crystal & symmetry & system & method & atomic volume [Å³ per atom] & lab value \\
\hline
CeSnO₄ & P4/mmm, tetragonal & - & PBE0 & 12.0 & - \\
Cd₂Sn₂P₃Sb & C2, monoclinic & - & HSE06 & 27.6 & - \\
Sn2SiGe5 & Cm & +3% biaxial strain in the (001) plane & HSE06 & 26.3 & - \\
InSBr & C2/m, monoclinic & - & rVV10 & 29.0 & - \\
TlAs & P4/nmm, tetragonal & - & vdW-DF-cx & 24.3 & - \\
Sn₂Ge₃Se₂S₃ & Cm, monoclinic & - & PET-OMat-S (machine-learned potential) & 24.2 & - \\
BaLuO₆I & P312, trigonal & (0001) plane strained biaxially by +3% & PBEsol+D3(BJ) & 16.7 & - \\
In₅GaP₂Sb₄ & Cm, monoclinic & - & PBEsol & 30.3 & - \\
Ba₂LiAuO₄ & P4/mmm, tetragonal & - & SevenNet-l3i5 (machine-learned potential) & 16.7 & - \\
BaCa3MgTe5 & Cm & - & PET-OMAD-S+D3(BJ) (machine-learned potential) & 30.5 & - \\
MgTe & F-43m & - & PET-OMat-S (machine-learned potential) & 34.5 & MgTe (P63mc): volume 32.42 Å³/atom (diffraction) \\
WMo5 & C2/m & - & PBEsol & 15.4 & - \\
MAX-phase V₂CGa & - & - & LDA & 11.3 & - \\
TiWCoPt & Pmmm, orthorhombic & - & PBEsol & 13.8 & - \\
CaSiP2O8 & C2/m & - & r²SCAN & 11.0 & - \\
Ge₃Si & Pmma, orthorhombic & (010) plane strained biaxially by -3% & rVV10 & 22.2 & - \\
Mg₂C₃ & C2/m, monoclinic & (100) plane strained biaxially by -1.5% & r²SCAN & 10.7 & - \\
SrCdZn & P4/nmm, tetragonal & - & HSE06 & 28.3 & - \\
chalcopyrite AgAlS2 & I-42d & -1.2% biaxial strain in the (001) plane & HSE06 & 21.2 & unstrained AgAlS2 (I-42d): volume 20.80 Å³/atom (diffraction) \\
Y₂Se₃ & R3̄c, rhombohedral & - & B3PW91 & 28.9 & - \\
InAl₃P₄ & P4̄m2, tetragonal & at 2 gigapascals & r²SCAN & 21.2 & - \\
CdIn₂GeSbAs₃ & Cm, monoclinic & - & HSE06 & 28.3 & - \\
Na₂CdO₂ & I4/mmm, tetragonal & - & PBEsol & 15.4 & - \\
MgRh2NiC & P4/mmm & - & LDA & 11.9 & - \\
MgH2 & Fm-3m & - & PET-OMAD-S (machine-learned potential) & 8.8 & MgH2 (P42/mnm): volume 10.27 Å³/atom (diffraction) \\
LaAu₂Zn₃ & P6/mmm, hexagonal & - & SevenNet-l3i5 (machine-learned potential) & 20.0 & - \\
HfTaSi₂C₄ & P3m1, trigonal & - & rMS-RPBEl & 12.8 & - \\
Ca₂Au₂CoNiP₄ & C222, orthorhombic & - & PET-OMat-S (machine-learned potential) & 16.6 & - \\
BaAg₂Ge₂ & I4/mmm, tetragonal & - & HSE06 & 23.1 & volume 22.42 Å³/atom (diffraction) \\
HfCoZn & Cmcm, orthorhombic & - & rMS-RPBEl & 14.8 & - \\
YAu₂Al & Fm3̄m, cubic & - & PBEsol & 19.1 & - \\
La₄Pt₄SbP₃ & Imm2, orthorhombic & - & r²SCAN & 22.4 & - \\